DFT results

Formula  Symmetry  Method  V/N [Å³ per atom]  observed
Sn2C3Si3  Cm  PET-OMat-S (machine-learned potential)  16  -
Al6Cu4NiRu  P2/m  SevenNet-0 (machine-learned potential)  14  -
ordered Mg0.25Zn0.75O  Cm  GGA-PBEsol  12  -
Cd3SnTe4  Pm-3m  GGA-PBEsol  28  -
F4MgSr  R-3m  GGA-PBEsol  13  F4MgSr (P21): volume 13.31 Å³/atom (298 K, diffraction)
fcc Co  -  GGA-PBEsol  10  volume 11.17 Å³/atom (diffraction)
YBiMn2O7  Imma  PBE+U  12  -
Mg3SeTe2  Imm2  r²SCAN  31  -